Task: estimate the PBE+U result for FeZnCr<sub>4</sub>O<sub>8</sub> (Cm).
Answer: unit-cell parameter a 10.36 Å, b lattice parameter 6.050 Å, unit-cell edge length c 10.36 Å and conventional unit-cell parameter β 108.5 °

Task: estimate the PBEsol result for ordered Sn<sub>1.5</sub>Si<sub>1.5</sub>P<sub>4</sub> (P-6).
Answer: unit-cell parameter a 10.15 Å, unit-cell edge length c 3.859 Å, ρ<sub>calc</sub> 3.315 g/cc, ⟨d<sub>NN</sub>⟩ 2.333 Å, shortest Si nearest-neighbour distance 2.238 Å and longest Si–neighbour distance in the first coordination sphere 2.308 Å

Task: estimate the r2SCAN result for 2H-metallic silver.
Answer: unit-cell parameter a 2.910 Å, unit-cell edge length c 4.734 Å, ρ<sub>calc</sub> 10.32 g/cc and ⟨d<sub>NN</sub>⟩ 2.903 Å
Measurements on it find a = 2.93, c = 4.79 Å (diffraction). Measurements on Ag (phase not stated) find a density of 10.5 g/cm³ (293 K, cubic).

Task: estimate the PBEsol result for NbMoN2 (P3m1).
Answer: unit-cell parameter a 3.090 Å, unit-cell edge length c 5.945 Å, ρ<sub>calc</sub> 7.323 g/cc, ⟨d<sub>NN</sub>⟩ 1.954 Å, shortest N nearest-neighbour distance 1.932 Å and longest N–neighbour distance in the first coordination sphere 2.070 Å

Task: estimate the PBEsol result for MgLu2Al (Fm-3m).
Answer: unit-cell parameter a 7.101 Å, ρ<sub>calc</sub> 7.442 g/cc and ⟨d<sub>NN</sub>⟩ 3.075 Å

Task: estimate the rev-vdW-DF2 result for GeBi<sub>4</sub>Te<sub>7</sub> (P-3m1).
Answer: unit-cell parameter a 4.389 Å, unit-cell edge length c 23.98 Å, ρ<sub>calc</sub> 7.476 g/cc, ⟨d<sub>NN</sub>⟩ 3.083 Å, shortest Bi nearest-neighbour distance 3.081 Å and longest Bi–neighbour distance in the first coordination sphere 3.277 Å
In the lab, it shows a = 4.36 Å (GeSb4Te7 type, trigonal) and a density of 7.638 g/cm³ (trigonal, from X-ray cell).

Q: What does PBEsol give for Hf<sub>5</sub>Zr<sub>2</sub>C<sub>7</sub> (I4/mmm) ((001) biaxial strain, ε = -1%)?
A: The unit-cell parameter a is 3.238 Å, the unit-cell edge length c is 32.48 Å, the ρ<sub>calc</sub> is 11.30 g/cc, the ⟨d<sub>NN</sub>⟩ is 2.289 Å, the shortest C nearest-neighbour distance is 2.289 Å and the longest C–neighbour distance in the first coordination sphere is 2.335 Å.

Task: estimate the r2SCAN result for In<sub>5</sub>N<sub>2</sub>P<sub>3</sub> (Cm).
Answer: unit-cell parameter a 6.778 Å, b lattice parameter 3.913 Å, unit-cell edge length c 16.34 Å, ρ<sub>calc</sub> 5.379 g/cc, ⟨d<sub>NN</sub>⟩ 2.326 Å and conventional unit-cell parameter β 97.94 °

Q: What does PBEsol give for ordered In<sub>0.5</sub>Al<sub>0.5</sub>As<sub>0.25</sub>Sb<sub>0.75</sub> (Pmm2) ((100) biaxial strain, ε = +1.6%)?
A: The unit-cell parameter a is 4.359 Å, the b lattice parameter is 4.496 Å, the unit-cell edge length c is 12.56 Å, the ρ<sub>calc</sub> is 4.881 g/cc, the ⟨d<sub>NN</sub>⟩ is 2.667 Å and the shortest In nearest-neighbour distance is 2.699 Å.

Q: What does PBEsol give for Sc<sub>3</sub>Al<sub>2</sub>GaN<sub>6</sub> (C2/m)?
A: The unit-cell parameter a is 9.701 Å, the b lattice parameter is 4.308 Å, the unit-cell edge length c is 6.119 Å, the ρ<sub>calc</sub> is 4.702 g/cc, the ⟨d<sub>NN</sub>⟩ is 2.123 Å and the conventional unit-cell parameter β is 108.9 °.

Q: What does PBEsol give for Ba<sub>2</sub>SnTiO<sub>6</sub> (P4/mmm)?
A: The unit-cell parameter a is 4.061 Å, the unit-cell edge length c is 8.084 Å, the ρ<sub>calc</sub> is 6.690 g/cc and the ⟨d<sub>NN</sub>⟩ is 2.162 Å.

Q: What does PBEsol give for CoNi (P4/mmm) ((001) biaxial strain, ε = +0.75%)?
A: The unit-cell parameter a is 2.462 Å, the unit-cell edge length c is 10.32 Å, the ρ<sub>calc</sub> is 9.369 g/cc, the ⟨d<sub>NN</sub>⟩ is 2.444 Å, the shortest Ni nearest-neighbour distance is 2.445 Å and the longest Ni–neighbour distance in the first coordination sphere is 2.462 Å.

Q: What does PBE give for CuSn<sub>4</sub> (Ccce)?
A: The unit-cell parameter a is 6.452 Å, the b lattice parameter is 11.89 Å, the unit-cell edge length c is 6.388 Å, the ρ<sub>calc</sub> is 7.296 g/cc, the ⟨d<sub>NN</sub>⟩ is 2.795 Å and the shortest Sn nearest-neighbour distance is 2.795 Å.

Q: What does PBE give for Al<sub>3</sub>B<sub>2</sub>As<sub>3</sub>Sb<sub>2</sub> (R3m) (under 4 GPa pressure)?
A: The unit-cell parameter a is 3.852 Å, the unit-cell edge length c is 48.38 Å, the ρ<sub>calc</sub> is 4.574 g/cc, the ⟨d<sub>NN</sub>⟩ is 2.313 Å and the average distance from the As site to the atoms in its nearest-neighbour shell is 2.338 Å.

Q: What does PBEsol give for ordered AlP<sub>0.5</sub>As<sub>0.25</sub>Sb<sub>0.25</sub> (Pmm2) (under 8 GPa pressure)?
A: The unit-cell parameter a is 3.908 Å, the b lattice parameter is 7.828 Å, the unit-cell edge length c is 5.504 Å, the ρ<sub>calc</sub> is 3.614 g/cc, the ⟨d<sub>NN</sub>⟩ is 2.363 Å and the shortest Sb nearest-neighbour distance is 2.532 Å.

Task: estimate the PBE result for ordered MgSn<sub>0.5</sub>Ge<sub>0.5</sub>O<sub>3</sub> (R3).
Answer: unit-cell parameter a 5.181 Å, unit-cell edge length c 14.04 Å, ρ<sub>calc</sub> 5.130 g/cc and ⟨d<sub>NN</sub>⟩ 1.977 Å

Task: estimate the PBE+U result for BaEuPbP<sub>2</sub> (Cmc2<sub>1</sub>).
Answer: unit-cell parameter a 4.277 Å, b lattice parameter 19.66 Å and unit-cell edge length c 7.335 Å

Task: estimate the r2SCAN result for rocksalt zirconium monophosphide.
Answer: unit-cell parameter a 5.290 Å, ρ<sub>calc</sub> 5.482 g/cc, ⟨d<sub>NN</sub>⟩ 2.645 Å, shortest P nearest-neighbour distance 2.645 Å and longest P–neighbour distance in the first coordination sphere 2.645 Å
When ZrP (Fm-3m) is measured, a = 5.27 Å (NaCl type) and the density is 5.43 g/cm³ (α, X-ray).

Q: What does r2SCAN give for HfSnSe<sub>4</sub> (P4/mmm) (under 1 GPa pressure)?
A: The unit-cell parameter a is 4.615 Å, the unit-cell edge length c is 6.855 Å, the ρ<sub>calc</sub> is 6.974 g/cc, the ⟨d<sub>NN</sub>⟩ is 2.817 Å, the shortest Sn nearest-neighbour distance is 2.965 Å and the longest Sn–neighbour distance in the first coordination sphere is 2.965 Å.

Task: estimate the r2SCAN result for ordered Ba<sub>0.5</sub>Sr<sub>0.5</sub>ZrO<sub>3</sub> (P4/mmm).
Answer: unit-cell parameter a 5.910 Å, unit-cell edge length c 4.177 Å, ρ<sub>calc</sub> 5.729 g/cc, ⟨d<sub>NN</sub>⟩ 2.261 Å, shortest Zr nearest-neighbour distance 2.088 Å and longest Zr–neighbour distance in the first coordination sphere 2.090 Å

Task: estimate the rVV10 result for W3MoSe8 (P-6m2).
Answer: unit-cell parameter a 3.353 Å, unit-cell edge length c 26.34 Å, ρ<sub>calc</sub> 8.285 g/cc and ⟨d<sub>NN</sub>⟩ 2.572 Å

Task: estimate the rVV10 result for Sn<sub>4</sub>C<sub>9</sub>Si<sub>3</sub> (P3m1) (under 4 GPa pressure).
Answer: unit-cell parameter a 2.961 Å, unit-cell edge length c 26.80 Å, ρ<sub>calc</sub> 5.444 g/cc, ⟨d<sub>NN</sub>⟩ 1.870 Å, shortest C nearest-neighbour distance 1.542 Å and longest C–neighbour distance in the first coordination sphere 2.206 Å

Q: What does PBEsol give for ordered Hf<sub>0.5</sub>Zr<sub>0.25</sub>Ti<sub>0.25</sub>O<sub>2</sub> (Pm) (-2.4% [001] uniaxial strain)?
A: The unit-cell parameter a is 5.766 Å, the b lattice parameter is 3.408 Å, the unit-cell edge length c is 7.106 Å, the ρ<sub>calc</sub> is 7.880 g/cc, the ⟨d<sub>NN</sub>⟩ is 2.011 Å and the shortest Zr nearest-neighbour distance is 2.015 Å.

Q: What does PBEsol give for ZrHfO4 (P4/mmm) (at 15 GPa)?
A: The unit-cell parameter a is 3.512 Å, the unit-cell edge length c is 4.967 Å, the ρ<sub>calc</sub> is 9.042 g/cc, the ⟨d<sub>NN</sub>⟩ is 2.149 Å, the shortest Zr nearest-neighbour distance is 2.154 Å and the longest Zr–neighbour distance in the first coordination sphere is 2.154 Å.